r²SCAN+D3(BJ) run on Hf2S3Se (No. 8), isolated sheet, 3-layer slab finished: EA = 5.1 eV
HSE06@PBE run on GaInP2 (No. 156), (11-20) face, film 6.0 angstroms in thickness finished: calculated lowest direct band-gap energy E_dir = 2.115 eV [experiment: bulk GaInP2 (alloy, F-43m): band gap = 1.9 eV (295 K)]